Computed values

| compound | symmetry | system | method | remark | ΔEf [eV per atom] | lab value |
|---|---|---|---|---|---|---|
| SbO2 | Pna21 | - | PBE | - | -1.31 | formation enthalpy -214 kcal/mol for Sb2O4 (orthorhombic, 298 K) |
| Heusler Pd2MnSn | - | - | r2SCAN+rVV10 | - | -0.55 | - |
| chalcopyrite AgGaSe2 | - | - | AM05 | - | -0.43 | formation enthalpy -239.4 kJ/mol, or -0.6203 eV/atom (298 K, EMF) |
| cubic BSb | - | - | PBE | - | 0.36 | - |
| titanite-type CaSi2O5 | C2/c | - | SCAN | - | -3.14 | CaSi2O5 (P-1): formation enthalpy -2483 kJ/mol (by high-temperature oxide melt calorimetry) |
| CdI2-type TiCl2 | - | - | BLYP | it relaxed far from the starting structure | -1.52 | formation enthalpy -504.6 kJ/mol (298 K) |
| orthorhombic Ru2Si3 | - | - | vdW-DF2 | - | -0.29 | - |
| USi3 | Pm-3m | - | SCAN | - | -0.21 | formation enthalpy -31.6 kcal/mol (298 K) |
| Nb3Se5Cl7 | P21/m | - | revTPSS | it relaxed far from the starting structure | -1.04 | - |
| Cd12Ge17B8O58 | P-4 | - | r2SCAN+D4 | - | -1.93 | - |
| monoclinic WO2 | P21/c | - | revTPSS | - | -1.86 | formation enthalpy -562.8 kJ/mol |
| NbMn2 Laves phase | - | - | vdW-DF3-opt2 | - | -0.19 | formation enthalpy -45.04 kJ/mol (C14 Laves, MgZn2-type, 298 K, drop isoperibolic calorimetry in Ni bath) |
| C15 ScAl2 | - | - | B3LYP | - | -0.54 | formation enthalpy -141.6 kJ/mol (reaction calorimetry) |
| CsLu7Se11 | Cmce | - | r2SCAN+rVV10 | - | -2.08 | - |
| orthorhombic CrB | - | geometry: r2SCAN | RPA | - | -0.48 | formation enthalpy -75.4 kJ/mol, or -0.391 eV/atom (orthorhombic) |
| BaPd(IO3)4 | P1 | - | r2SCAN+D4 | - | -0.77 | - |